DFT results

formula	space group	system	functional	remark	result	measured
rhombohedral Pb2Mg5S4Se3	R3m	keeping the Hg2Mg5S4Se3 lattice	r²SCAN	-	calculated smallest direct gap 1.685 eV	-
rhombohedral Ga2Al2B3As7	R3m	at p = 5 GPa	HSE	-	calculated smallest direct gap 1.010 eV	-
rhombohedral Sc2STe2	R-3m	(0001) plane strained biaxially by -0.8%	HSE	doubtful	calculated smallest direct gap 1.430 eV	-
monoclinic SnSiSSe3	P2_1/m	-	HSE06+D3	-	calculated smallest direct gap 1.498 eV	-
brannerite-type ZnV2O6	C2/m	+3% biaxial strain in the (010) plane, other dimensions held	r²SCAN0	-	calculated smallest direct gap 4.785 eV	unstrained ZnV2O6 (C2/m): smallest direct gap 2.6 eV (powder, diffuse reflectance)
orthorhombic In3GaP4	Amm2	(001) plane strained biaxially by +2.25%	DFT-LDA	-	calculated smallest direct gap 0.231 eV	In0.75Ga0.25P (P63mc): band gap 1.6 eV (nanostructure, 10 K, photoluminescence assigned to band-to-band emission)
Cu2ZnSiS4	Pc	-4.5% biaxial strain in the (001) plane, other dimensions held	GGA-PBEsol	-	calculated smallest direct gap 1.862 eV	unstrained Cu2ZnSiS4 (wurtz-stannite, Pmn21): smallest direct gap 3.32 eV (300 K)
monoclinic C8H10N2	P2_1/c	at p = 6 GPa	evGW@r²SCAN	-	calculated smallest direct gap 9.332 eV	-
NaAg2AlCl6	R3	+2.4% biaxial strain in the (10-10) plane	TASK	-	calculated smallest direct gap 4.618 eV	-
tetragonal CdSiP2	I-42d	(001) plane strained biaxially by +0.75%	HSE	-	calculated smallest direct gap 1.943 eV; hole mass (harmonic mean over directions) 0.294 m_e; energy relative to the unstrained cell 0.792 meV/atom; mean in-plane stress, positive in tension 0.789 GPa	unstrained CdSiP2 (I-42d): smallest direct gap 2.71 eV (300 K, reflectance spectra); unstrained CdSiP2 (chalcopyrite, I-42d): hole mass 0.7 m_e
orthorhombic OsS2	Pnnm	keeping the FeS2 lattice	GGA-PBEsol	-	calculated smallest direct gap 1.577 eV	-
triclinic C5H5BrNO4Re	P-1	at p = 2 GPa	rVV10	-	calculated smallest direct gap 2.922 eV	-